## Cd₂Mg₃S₃Se₂ [Imm2], (010) biaxial strain, ε = -1.6%
DFT-r2SCAN results
electron effective mass m*: 0.22 m0

## Ta₄TiV₃Fe₄ [P2/m]
DFT-PBEsol results
D(E) averaged from about 0.4 eV below to about 0.4 eV above E_F: 1.143 states/eV per atom
Hill shear modulus: 86.46 GPa
aggregate Young's modulus Y (VRH): 231.2 GPa
Poisson's ratio (Voigt–Reuss–Hill average): 0.337
longitudinal sound speed in the polycrystalline material: 5.497 km/s
aggregate shear-wave velocity V_S: 2.723 km/s

## Ga₅NP₂As₂ [R3m]
DFT-PBEsol results
heat of formation: -0.23 eV atom⁻¹

## Hg₂Mg₂S₃Te [Cm]
DFT-HSE06 results
onset energy of strong light absorption (abs. coeff. 10/μm): 2.581 eV
R at 589 nm: 21.11 %
real refractive index (589 nm): 2.661
optical constant k at λ = 589 nm: 0.301
real refractive index (193 nm): 2.587
optical constant k at λ = 193 nm: 1.358

## Pt3CoCu6Al2 [Cm]
DFT-PBEsol results
D(E) averaged from about 0.4 eV below to about 0.4 eV above E_F: 0.510 states/eV per atom
spin polarization near the Fermi level: -42.18 %
maximum spin magnetic moment on a single atom: 1.431 μB

## V₄CrMn [P4/mmm], (100) biaxial strain, ε = -1.2%
DFT-HSE06 results
D(E) averaged from about 0.2 eV below to about 0.2 eV above E_F: 0.525 states/eV per atom

## Mo₂S₃Te, atomically thin sheet
GAM results
remark: doubtful
orientationally averaged effective hole mass (harmonic average): 2.018 m0

## MoCu₃Co₂ [P6̄m2]
AM05 results
remark: doubtful: it includes the strain energy of another functional's geometry
heat of formation: 0.29 eV atom⁻¹

## Cu₂CrSe₄ [Ama2]
rev-vdW-DF2 results
total magnetic moment per atom: 0.14 μB/atom

## Li2MgI4 [Cmmm]
PET-OMat-S (machine-learned potential) results
atomic volume: 31.3 Å³ per atom

## beta-tin monosulfide [Cmcm], uniaxially strained by -1.6% along [010]
TASK results
calculated band gap: 0.87 eV
observed: unstrained SnS (orthorhombic (GeS-type, Pnma)): band gap 1.16 eV (single crystal, 20 K, x-polarised optical absorption)

## CrPd₅Te [P4/mmm]
TM results
total magnetic moment per atom: 0.00 μB/atom

## ZrPd₅Ga [P4/mmm]
DFT-PBEsol results
atomic volume: 15.8 Å³ per atom

## Lu₃InO₆ [R3̄]
SevenNet-0 (machine-learned potential) results
lowest zone-center optical phonon frequency (negative if imaginary): 74.74 cm⁻¹

## Y₄SiO₈ [C2/m]
DFT-PBEsol results
electron effective mass m*: 0.56 m0

## Rh₅Ag [Cmmm]
DFT-HSE06 results
atomic volume: 14.1 Å³ per atom

## Ba₃BiO [Pm3̄m], +2% biaxial strain in (111), no Poisson relaxation
DFT-r2SCAN results
D(E) averaged from about 0.2 eV below to about 0.2 eV above E_F: 0.549 states/eV per atom
total energy per atom referenced to zero strain: 6.593 meV per atom
mean in-plane stress σ_∥ (positive = tensile): 1.734 GPa

## PdCuSn₆ [R3̄], using the PdAuSn₆ cell parameters
DFT-HSE06 results
remark: doubtful
D(E) averaged from about 0.2 eV below to about 0.2 eV above E_F: 0.389 states/eV per atom

## C₁₂H₁₄N₄O₆Hg [P1̄]
r2SCAN+D3(BJ) results
calculated minimum direct band gap: 2.535 eV

## C2N4O4S3 [C2/c], -1% biaxial strain in the (001) plane
HSE06+D3 results
calculated minimum direct band gap: 2.775 eV
total energy per atom referenced to zero strain: 0.419 meV per atom
mean in-plane stress σ_∥ (positive = tensile): -0.199 GPa

## ZrPdSi [Pnma]
HSEsol results
calculated band gap: 0.00 eV

## Au₆In₅Bi [R32], uniaxially strained by +3% along [11̄00]
HSE12 results
calculated band gap: 0.00 eV

## Sc₂FeRu₃C₂P₂ [Cm], (100) biaxial strain, ε = -1.6%
vdW-DF2 results
calculated band gap: 0.00 eV

## GaAlPAs [Pmm2], -3% biaxial strain in (001), no Poisson relaxation
GW (G₀W₀@r2SCAN) results
calculated minimum direct band gap: 2.217 eV

## ZrNb₂Si₃Ge₃ [C2]
rev-vdW-DF2 results
D(E) averaged from about 0.2 eV below to about 0.2 eV above E_F: 0.243 states/eV per atom

## CrCo₇ [P6̄m2]
DFT-r2SCAN results
remark: doubtful
elastic constant C13: 7.96 GPa
elastic constant C33: 124.1 GPa
elastic constant C44: 102.2 GPa
maximum spin magnetic moment on a single atom: 2.986 μB
orbital moment m_orb of the most strongly magnetic element: -0.004 μB
Poisson's ratio (Voigt–Reuss–Hill average): 0.190

## ferruccite (NaBF4) [Cmcm], +1.2% uniaxial strain along [001]
DFT (LDA) results
calculated band gap: 8.03 eV

## cobalt oxyfluoride (CoOF) [P4₁2₁2], ↑↑ spin arrangement
DFT-PBEsol results
atomic volume: 9.5 Å³ per atom

## Mg₂SeTe [Pmc2₁], ordering with Pm symmetry, 67% of pairs unlike
DFT-r2SCAN results
atomic volume: 29.8 Å³ per atom

## La4GePTe2 [Imma], Imma order with 62% unlike pairs
MACE-MPA-0 (machine-learned potential) results
heat of formation: -1.47 eV atom⁻¹

## Zr₂SnS₆ [P3̄m1], (0001) biaxial strain, ε = -2.4%
rev-vdW-DF2 results
orientationally averaged effective hole mass (harmonic average): 0.375 m0
total energy per atom referenced to zero strain: 13.61 meV per atom
mean in-plane stress σ_∥ (positive = tensile): -4.081 GPa

## Al₅As₄Bi [I4̄]
DFT-PBEsol results
lowest zone-center optical phonon frequency (negative if imaginary): 76.86 cm⁻¹